With PET-OMat-S (machine-learned potential), we obtain for L12 Ni3Pd (remark: without LO-TO splitting) a highest zone-center phonon of 264 cm-1.
With r²SCAN, we obtain for TaRhCo4 (F-43m) a formation energy of -0.19 eV/atom.
Calculations on LuTaS4 (C2/c) (+1% uniaxial strain along [001]) with rVV10 yield a theoretical smallest direct gap of 0.709 eV.
Calculations on InGeO3 (P-31m) with HSE yield a volume of 14.6 Å³/atom.
With GFN1-xTB (tight binding), we obtain for β-Si3N4 (P63/m) (at 6 GPa) a volume of 11.0 Å³/atom. Experiment gives Si3N4 (P63/m) at ambient pressure a volume of 10.39 Å³/atom (200 K, diffraction).
With PET-OMat-S (machine-learned potential), we obtain for HfV2N (P4/nmm) (remark: without LO-TO splitting) a highest zone-center phonon of 510 cm-1.
Calculations on LaNiBi2 (P4/nmm) with r²SCAN yield a density of 9.701 g/cm³, a mean distance to the nearest neighbour of 2.948 Å, a lattice constant a of 4.587 Å, a lattice constant c of 10.01 Å and a mean distance from the Ni site to its 4 nearest neighbours of 2.643 Å.
Calculations on In4AsP3 (Pm-3m) (+1% [110] uniaxial strain) with OFR2 yield a volume of 21.1 Å³/atom.
With GGA-PBEsol, we obtain for Sc2TiAl (Fm-3m) a theoretical band gap of 0.00 eV.
With GGA-PBEsol, we obtain for RbAuICl (R3m) an elastic constant C44 of 0.05 GPa.
Calculations on In2Ga2N3As (Pmm2) (+1.2% biaxial strain in the (010) plane) with optB86b-vdW yield a density of states within about 0.2 eV of the Fermi level of 0.108 states/eV per atom.
Calculations on Na4Be4AsP3 (Imm2) with r²SCAN (remark: without LO-TO splitting) yield a highest zone-center phonon of 666 cm-1.
Calculations on SrAgO2 (P4/mmm) (-0.8% uniaxial strain along [001]) with GGA-PBEsol yield a lowest optical phonon at the zone centre (negative if imaginary) of 91.81 cm⁻¹.
Calculations on In3GaP3As (Cm) (under biaxial strain of -2.4% in the (001) plane) with HSE yield a volume of 24.2 Å³/atom.
Calculations on Zr2V2C3Si (Imm2) with PET-MAD-S 1.6 (machine-learned potential) (remark: without LO-TO splitting) yield a highest zone-center phonon of 676 cm-1.
With HSE, we obtain for Sc2GaAl3 (R-3m) a formation energy of -0.56 eV/atom.